Calculated properties

formula; space group; system; functional; remark; result; measured
Np4Tc7Ge6; Im-3m; -; r²SCAN; -; "volumetric mass density 11.80 g cm⁻³; energy relative to the most stable decomposition products -33 meV per atom; atomisation energy per atom 5.43 eV/atom; Fermi-level density of states 0.85 per eV per atom"; -
rhombohedral Ca3SiO; No. 148; -; HSE06; -; theoretical band gap 0.0 eV; Ca3SiO (Pnma): band gap 0.87 eV (powder, diffuse reflectance)
orthorhombic CrWSiO8; No. 20; -; r2SCAN+rVV10; -; mean atomic volume 15 Å³ per atom; -
hexagonal HfTaN2; No. 194; -; r²SCAN; -; formation energy -1.5 eV/atom; -
tetragonal ordered Ru2ZnSn0.5Ge0.5 (112); No. 123; -; r²SCAN; on (112), next to Ru; "activation barrier Ea for dissociative adsorption of H2O(g) calculated with the r2SCAN functional 0.22 eV; energy barrier for H2O dissociation from the molecularly adsorbed state (r²SCAN) 0.68 eV; r²SCAN transition state energy for dissociative chemisorption of H2O 0.22 eV"; -
cubic La7BiO12; No. 205; -; r2SCAN+rVV10; -; formation energy -3.4 eV/atom; -
monoclinic LiB4N4 (301); No. 12; -; r2SCAN+rVV10; -; E_vac − EF 2.8 eV; -
triclinic MnAl31O47F; No. 1; -; HSE06; -; theoretical band gap 4.7 eV; -
Ni2BeGe; Fm-3m; interstitial H; r²SCAN; -; "binding energy Eb of one inserted H atom -1.25 eV; relaxation volume Ω_rel of an interstitial hydrogen atom 4.1 Å³; difference in total cell magnetic moment (with minus without one interstitial H atom) 0.00 Bohr magnetons"; -
cubic Ba5B3N6; No. 229; -; r2SCAN+rVV10; -; "volumetric mass density 5.00 g cm⁻³; atomisation energy per atom 5.36 eV/atom; Fermi-level density of states 0.616 per eV per atom"; -
BaCe2O4; Cmcm; -; r²SCAN; -; "shear modulus G 41 GPa; elastic modulus 108 GPa"; -
orthorhombic Sr2NiO4; No. 64; -; r²SCAN; -; "volumetric mass density 5.59 g cm⁻³; atomisation energy per atom 4.99 eV/atom; Fermi-level density of states 0.345 per eV per atom"; -